Simulation summary

LiZn2ScSe4 (I-42m); HSE06; theoretical density 4.209 g cm⁻³; average nearest-neighbor distance 2.502 Å; cell length a 5.780 Å; lattice parameter c 11.78 Å; average of the 4 shortest interatomic distances from the Sc site 2.570 Å
cubic Laves phase Cr₂Ti, biaxial ε∥ = +3%, (001) plane; LDA; lowest optical-branch frequency at the BZ center (negative for an imaginary mode) 218.7 cm-1
Au₂In₅Sn₃ (P1, no. 1); HISS; average volume per atom 24.6 Å³ per atom
Nb4AlSiC2 (P-6m2); LDA; DOS within ~0.2 eV of EF 0.348 states/eV per atom
CHf₂Mo₂N₂ (Imm2, no. 44); r2SCAN; DOS within ~0.2 eV of EF 0.440 states/eV per atom
Ca₂CuPd (Fm3̄m, no. 225); PET-OMat-S (machine-learned potential) (remark: without LO-TO splitting); highest Γ-point phonon frequency 209 cm-1
cubic CdO₂, biaxially strained by -3.6% in the (110) plane, cell otherwise fixed; r2SCAN; lowest optical-branch frequency at the BZ center (negative for an imaginary mode) 66.27 cm-1; average high-frequency dielectric constant 3.856; long-wavelength index of refraction (isotropic average) 1.964
NaCaLuH6 (P-6), at 10 GPa; mBEEF; average volume per atom 9.5 Å³ per atom
Ga3In2Bi5 (I-4m2), +2.4% biaxial strain in the (100) plane; r2SCAN; lowest optical-branch frequency at the BZ center (negative for an imaginary mode) 26.96 cm-1
Ca₂SSe (R3̄m, no. 166), biaxial ε∥ = +1.5%, (0001) plane; r2SCAN; cell length a 4.178 Å; lattice parameter c 19.97 Å; theoretical density 3.154 g cm⁻³; average nearest-neighbor distance 2.915 Å; shortest Ca–neighbor distance in the first coordination shell 2.898 Å; maximum first-shell Ca–neighbour separation r_max 2.964 Å
AgCaGeSi₂ (I4mm, no. 107); r2SCAN; E_f -0.11 eV/atom
Ge₅SSe₃Te (R3m, no. 160); r2SCAN (remark: without LO-TO splitting); highest Γ-point phonon frequency 253 cm-1
BaGe₂RhSn (I4mm, no. 107); HSE06; average volume per atom 22.8 Å³ per atom
1T-HfSe₂ (P3̄m1, no. 164); LDA; calculated min. direct gap 1.312 eV; vs experimental value: smallest direct gap = 2.02 eV (1T, reflectivity)
CuNiPd₆Zn₄ (I4/mmm, no. 139); SevenNet-l3i5 (machine-learned potential); average volume per atom 14.1 Å³ per atom
Ca2Au3Ga (Pmm2); optB86b-vdW (remark: doubtful); DOS within ~0.2 eV of EF 0.495 states/eV per atom
As₄BGa₂In (R3m, no. 160); r2SCAN; lowest optical-branch frequency at the BZ center (negative for an imaginary mode) 42.99 cm-1
AuNi₃Sn₂ (P6/mmm, no. 191); r2SCAN; (ρλ)_c 9.463 10⁻¹⁶ Ω m²
MnO₆SnSr₂ (I4/m, no. 87), biaxial ε∥ = -1.2%, (001) plane; HSE06; calculated Eg 2.27 eV
rock-salt ScSe (Fm-3m), -1% biaxial strain in the (001) plane; r2SCAN; average volume per atom 20.0 Å³ per atom; vs experimental value: unstrained ScSe (Fm-3m): volume = 20.09 Å³/atom (diffraction)
BeHg₄S₃Te₂ (R3m, no. 160); r2SCAN (remark: without LO-TO splitting); highest Γ-point phonon frequency 489 cm-1
Pb₅S₄Se₂Sn (P3̄m1, no. 164); PBEsol; E_f -0.53 eV/atom
S₅SeSn₂Zr (P3m1, no. 156); r2SCAN+D3(BJ); theoretical density 4.495 g cm⁻³; average nearest-neighbor distance 2.582 Å; cell length a 3.683 Å; lattice parameter c 17.86 Å; average of the 6 shortest interatomic distances from the Zr site 2.617 Å
ZrOsIrAl (F-43m); r2SCAN (remark: without LO-TO splitting); highest Γ-point phonon frequency 286 cm-1
Ga₂Mn₂Y (I4/mmm, no. 139); PET-OMat-S (machine-learned potential) (remark: not the ground state); E_f -0.29 eV/atom
BaIn₅ (P6/mmm, no. 191); PBEsol; bulk modulus B0 37 GPa
Lu2Sc2N2O3 (Cm); LDA (remark: doubtful: it includes the strain energy of another functional's geometry); energy of mixing ΔE_mix (reference states: Lu₄N₂O₃ and Sc₄N₂O₃, both in space group C2/m) 13.09 meV/atom
LaRu₂ (Fd3̄m, no. 227), cell parameters taken from LaCo₂; SevenNet-0 (machine-learned potential); lowest optical-branch frequency at the BZ center (negative for an imaginary mode) 53.11 cm-1
AuPdTi (I4mm, no. 107), biaxial ε∥ = -0.5%, (110) plane; PET-OMAD-S (machine-learned potential); average volume per atom 15.5 Å³ per atom
InGeSb2 (R-3m); LDA (remark: doubtful: it includes the strain energy of another functional's geometry); E_f 0.06 eV/atom
Ag2Au4In (Cm); PET-OMAD-S (machine-learned potential); E_f -0.10 eV/atom
CdMgO₂ (R3̄m, no. 166); r2SCAN; average volume per atom 11.2 Å³ per atom